{"compound": "TbAl4", "space_group": "Imma, No. 74", "method": "PBEsol", "lattice constant a [Å]": 4.393, "lattice constant b [Å]": 6.159, "lattice constant c [Å]": 13.62, "density [g/cm³]": 4.810, "mean distance to the nearest neighbour [Å]": 2.757, "mean distance from Tb to its 13 nearest neighbours [Å]": 3.068, "experiment": "TbAl4 (phase not stated): density 4.661 g/cm³ (X-ray density)"}
{"compound": "ordered Hf0.5Zr0.5N", "space_group": "P4/mmm, No. 123", "system": "(110) facet, t_film = 9.0 Å", "method": "LDA", "remark": "doubtful: it includes the strain energy of another functional's geometry", "surface energy [J/m²]": 1.97}
{"compound": "FeMoSi2", "space_group": "P21, No. 4", "method": "PET-OMat-S (machine-learned potential)", "volume [Å³ per atom]": 12.9}
{"compound": "fluorite-type AuGa2", "system": "(110) facet, t_film = 6.6 Å", "method": "PBE", "calculated band gap [eV]": 0.00, "experiment": "bulk AuGa2 (CaF2 type, Fm-3m): band gap 0 eV (a metal, no gap)"}
{"compound": "MnFe2Co", "space_group": "P4mm, No. 99", "method": "PBE", "density of states within about 0.2 eV of the Fermi level [states/eV per atom]": 0.713, "mean Fermi velocity [10⁵ m/s]": 2.263, "spin polarisation near the Fermi level [%]": 55.43, "largest spin moment on one atom [μB]": 2.644}
{"compound": "MgZn2O3", "space_group": "P3m1, No. 156", "system": "(11-20) facet, t_film = 6.5 Å", "method": "r2SCAN+D3(BJ)-ATM", "electron affinity [eV]": 3.54}
{"compound": "CdI2-type FeBr2", "system": "isolated sheet, layer count 3", "method": "PBE", "magnetic moment [μB per atom]": 1.33}
{"compound": "MgBeZn2S4", "space_group": "R3m", "system": "neutral S vacancy (next to 3 Be and 1 Mg), 32-atom cell, from the pure elements", "method": "PBEsol+D3", "remark": "doubtful: it includes the strain energy of another functional's geometry", "formation energy [eV]": 5.25}
{"compound": "L12 ZnPt3", "system": "(111) facet, t_film = 6.8 Å", "method": "RPBE", "density of states within about 0.2 eV of the Fermi level [states/eV per atom]": 0.991}
{"compound": "MnNbO4", "space_group": "I-4m2", "system": "(100) surface, 7.9 Å film", "method": "PBE", "surface energy [J/m²]": 0.42}
{"compound": "LaTiSi2", "space_group": "Pmn21", "system": "(110) surface, 10.1 Å film", "method": "PBEsol", "surface energy [J/m²]": 1.17}
{"compound": "ZnSnN2", "space_group": "P-6m2, No. 187", "system": "(11-20) facet, t_film = 7.3 Å", "method": "PBEsol", "mean distance to the nearest neighbour [Å]": 2.047, "distance between the film's outermost nuclei [Å]": 5.632, "shortest distance between two atoms [Å]": 2.000}
{"compound": "TiO2 (anatase)", "method": "MACE-MPA-0 (machine-learned potential)", "volume [Å³ per atom]": 11.8, "experiment": "volume 11.36 Å³/atom (diffraction)"}
{"compound": "ZrVC2", "space_group": "P4/mmm", "method": "LDA", "lattice constant a [Å]": 3.121, "lattice constant c [Å]": 4.355}
{"compound": "MgSiN2", "space_group": "R3m, No. 160", "system": "(11-20) facet, t_film = 7.7 Å", "method": "PBE", "calculated smallest direct gap [eV]": 1.495, "experiment": "MgSiN2 (Pna21): smallest direct gap 6.35 eV (film, optical transmittance)"}
{"compound": "Li4Si2PN3", "space_group": "Amm2, No. 38", "method": "PBEsol", "calculated band gap [eV]": 0.53}
{"compound": "cubic BAs", "system": "(110) facet, t_film = 21.9 Å", "method": "PBEsol", "surface energy [J/m²]": 1.70}
{"compound": "Bi2Se", "space_group": "P-3m1", "system": "Te substituting for Se (6-fold site), 1 in 12", "method": "LDA", "density of states within about 0.4 eV of the Fermi level [states/eV per atom]": 0.561}
{"compound": "Ag2InSn", "space_group": "P21/m, No. 11", "system": "(010) facet, t_film = 4.9 Å", "method": "PET-OMat-S (machine-learned potential)", "surface energy [J/m²]": 0.41}
{"compound": "Ni2AuSn", "space_group": "Fm-3m, No. 225", "system": "(110) facet, t_film = 4.3 Å", "method": "PBE", "work function [eV]": 4.72}
{"compound": "scheelite-type KO4I", "system": "(001) facet, t_film = 13.0 Å", "method": "PBEsol", "ionization energy [eV]": 7.77}
{"compound": "TiTaC", "space_group": "Imma, No. 74", "system": "neutral v_{Ta} center, periodic cell with 24 atoms", "method": "PBEsol", "density of states within about 0.4 eV of the Fermi level [states/eV per atom]": 0.575}
{"compound": "ordered SnSi1.5Ge1.5C", "space_group": "R3m, No. 160", "system": "(11-20) facet, t_film = 5.6 Å", "method": "vdW-DF-C09", "calculated band gap [eV]": 0.00}
{"compound": "cubic Laves phase Au2Pb", "system": "Sb_{Pb} center, 1-in-8 replacement", "method": "PBE", "remark": "doubtful: it includes the strain energy of another functional's geometry", "substitution energy [eV]": 0.18}
{"compound": "CoNiSi4", "space_group": "R-3m", "method": "PBEsol", "density of states within about 0.2 eV of the Fermi level [states/eV per atom]": 0.181}
{"compound": "Hf2ZrSnO8", "space_group": "I-42m, No. 121", "method": "PBE+D3(BJ)", "formation energy [eV per atom]": -3.01}
{"compound": "KBr", "space_group": "Pm-3m, No. 221", "method": "PBEsol", "mean electronic relative permittivity": 2.986, "long-wavelength refractive index (mean over directions)": 1.728, "birefringence (extraordinary less ordinary index)": 0.000, "experiment": "KBr (NaCl type, Fm-3m): electronic permittivity 2.3 (infrared reflectivity oscillator fit), refractive index 1.559 (at 589 nm, 291 K)"}
{"compound": "Sc2GaN3", "space_group": "I4/mmm, No. 139", "system": "(001) facet, t_film = 6.6 Å", "method": "BLYP", "remark": "doubtful: it includes the strain energy of another functional's geometry", "surface energy [J/m²]": 0.65}
{"compound": "Be3ZnS2Te2", "space_group": "R3m", "system": "(11-20) surface, 3.8 Å film", "method": "PBE", "electron affinity [eV]": 2.83}
{"compound": "SnSi2", "space_group": "I41/amd", "system": "(101) surface, 12.0 Å film, hydrogen-capped", "method": "PBE0", "ionization energy [eV]": 5.02}
{"compound": "FeB-type HfSi", "space_group": "Pnma", "system": "(100) surface, 3.5 Å film", "method": "rVV10", "remark": "doubtful: it includes the strain energy of another functional's geometry", "surface energy [J/m²]": 2.45}
{"compound": "A15 Nb3Pt", "system": "neutral v_{Pt} center, 32-atom simulation cell, Nb-rich chemical potentials", "method": "MS2", "remark": "doubtful: it includes the strain energy of another functional's geometry", "formation energy [eV]": 3.26}